Formula & Space group & System & Functional & Result & experiment \\
\hline
epsilon carbide (CFe3) & - & (11-22)-oriented surface & r²SCAN & WF 4.34 eV & - \\
Pd3Pt2 & I4/mmm & (105) surface & r²SCAN & E_surf 1.61 J/m^2 & - \\
CuAu-ordered CuInS2 & P-4m2 & - & r²SCAN & enthalpy of formation -0.64 eV atom⁻¹ & CuInS2 (I-42d): formation enthalpy = -221.7 kJ/mol \\
Na2PtTe2 & Cmc21 & - & r2SCAN+rVV10, harmonic & r2SCAN+vdW rms vibrational amplitude of Te per Cartesian direction at 298 K 0.1273 Å & - \\
AgHoS2 & P4_32_12 & - & r2SCANh & mass per unit volume 6.27 g cm⁻³; energy above the convex hull of competing phases -17 meV atom⁻¹ & - \\
Ga4Se7Sr & Pmn2_1 & - & r2SCAN+rVV10 & V/N 26.1 Å^3/atom & - \\
TiFe4Ni15 & P4/mmm & - & r²SCAN & V/N 11.0 Å^3/atom & - \\
GaNb3O9 & Pmc21 & - & TASK & theoretical Eg^dir − Eg (TASK) 0.01 eV & - \\